Computed values

Formula	Space group	Case	Functional	Remark	Result	experiment
Cd<sub>2</sub>Zn<sub>3</sub>S<sub>2</sub>Se<sub>3</sub>	Imm2	uniaxial strain ∥ [010]: -0.75%	DFT (LDA)	-	energy difference ΔE with respect to the unstrained lattice 0.285 meV/atom; uniaxial stress σ (positive in tension) -0.540 GPa	-
RbAgO<sub>2</sub>	C2/c	-	DFT (LDA)	-	formation enthalpy -0.9 eV per atom	-
NaPbIrH<sub>6</sub>	P3m1	-	optB88-vdW	-	average volume per atom 12 Å³/atom	-
ScAgGaSn	Pmmm	-	vdW-DF2	-	theoretical bandgap energy 0.0 eV	-
ordered Na<sub>0.75</sub>Li<sub>1.25</sub>S	Pm	-	hybrid DFT (HSE06)	-	D<sub>calc</sub> 1.797 g/cc; mean nearest-neighbour (NN) spacing 2.486 angstrom; lattice parameter a 6.581 angstrom; lattice parameter b 4.031 angstrom; c-axis length 8.081 angstrom; cell angle beta (conventional cell) 91.06 deg	-
NbTi<sub>2</sub>RuN<sub>4</sub>	P3m1	at the lattice parameters of NbMo<sub>2</sub>RuN<sub>4</sub>	DFT (r2SCAN)	-	D(E) averaged from about 0.2 eV below to about 0.2 eV above E<sub>F</sub> 0.604 states/eV per atom	-
YZrTe	P4/nmm	-	hybrid DFT (HSE06)	-	theoretical bandgap energy 0.0 eV	-
CdPbSTe	Pmm2	-	PET-OMAD-S (machine-learned potential)	-	Hill shear modulus 16.52 GPa; polycrystalline Young's modulus (Hill) 42.50 GPa; Poisson's ratio (Voigt–Reuss–Hill average) 0.286; longitudinal wave velocity of the polycrystalline aggregate 2.846 km/s; S-wave velocity of the polycrystalline material 1.558 km/s; Θ<sub>D</sub> (elastic) 167.9 K	-
Ta<sub>4</sub>Al<sub>3</sub>	P6/mmm	-	DFT-PBEsol	-	average volume per atom 16 Å³/atom	-
InGaAl3Sb5	Imm2	-	PET-OMat-S (machine-learned potential)	-	Θ<sub>D</sub> (elastic) 244.7 K	-
CaMgScWO<sub>6</sub>	Cm	-	DFT-PBEsol	-	min. optical phonon freq. at Γ (imag. as negative) 120.7 cm^-1	-
LaCo<sub>2</sub>Ga<sub>5</sub>	Immm	-	WC	-	D(E) averaged from about 0.4 eV below to about 0.4 eV above E<sub>F</sub> 0.562 states/eV per atom	-
YLuPBiO8	I-4m2	-	DFT (LDA)	doubtful	directional harmonic mean hole mass ⟨1/m<sub>h</sub>*⟩⁻¹ 5.721 m_e	-
lithium peroxide	Pnma	-	hybrid DFT (HSE06)	-	theoretical smallest direct gap 5.337 eV	LiO (P63/mmc): optical gap 3.0 eV (powder, 295 K, UV/Vis diffuse reflectance)
Ti<sub>6</sub>O	P-31m	uniaxial strain ∥ [11-20]: -1%	GFN1-xTB (tight binding)	-	average volume per atom 16 Å³/atom	unstrained Ti6O (P-31m): volume 15.43 Å³/atom (diffraction)
SrCuIn	C2/m	-	DFT-PBEsol	-	D(E) averaged from about 0.2 eV below to about 0.2 eV above E<sub>F</sub> 0.549 states/eV per atom; Hill shear modulus 15.93 GPa; polycrystalline Young's modulus (Hill) 41.96 GPa; free-carrier plasma energy averaged over all directions 3.797 eV; mean ρ<sub>0</sub> × λ over crystal directions 18.17 10⁻¹⁶ Ω m²; Poisson's ratio (Voigt–Reuss–Hill average) 0.317	-